Calculated properties

formula; space group; case; method; result; measured
PtHfSe2Te2; -; 2D slab; DFT-PBEsol; E_form -0.68 eV/atom; -
trigonal CdGeN2; P3m1; -; DFT-PBE; lowest zone-center optical phonon frequency (negative if imaginary) 83.25 cm-1; -
hexagonal ZnSe; P63mc; with the lattice vectors of ZnS; GLLB-SC; calculated band gap 3.27 eV; unstrained ZnSe (wurtzite, P63mc): band gap 2.83 eV (300 K, direct)
rhombohedral Al2AsSb; R3m; biaxially strained by +1% in the (11-20) plane; DFT-PBE; out-of-plane strain normal to (11-20) -0.554 %; -
tetragonal Hg4CdTe5; I-4m2; -; PET-OMat-S+D3(BJ) (machine-learned potential); cell volume per atom 35.1 Å3/atom; -
Hf4NiP; P4/mcc; -; DFT-PBE; largest atomic spin magnetic moment 0.000 μB; -
CdZn3S2Se2; R3m; -1.2% biaxial strain in the (11-20) plane; DFT-PBEsol; "energy relative to the unstrained structure 2.354 meV atom⁻¹; average in-plane normal stress (+ tensile, − compressive) -1.423 GPa"; -
rhombohedral Ga2Al3P3Sb2; R3m; -; HSEsol; calculated band gap 0.45 eV; -
hcp Co; P63/mmc; -; CHGNet 0.3.0 (machine-learned potential); cell volume per atom 10.9 Å3/atom; volume 11.08 Å³/atom (diffraction)
KLaC2O6; Cm; -1.5% biaxial strain in the (001) plane; PET-MAD-S 1.6 (machine-learned potential); cell volume per atom 13.2 Å3/atom; -
InGaSeTe; P-6m2; -; DFT (LDA); cell volume per atom 28.5 Å3/atom; -
trigonal InScYN3; P3m1; -; DFT-PBEsol; "unit cell dimension a 3.317 Å; c 7.934 Å; volumetric mass density 6.386 g/cm3; mean NN distance 2.302 Å; d_min(In–first shell) 2.323 Å; distance from In to its farthest first-shell neighbor 2.353 Å"; -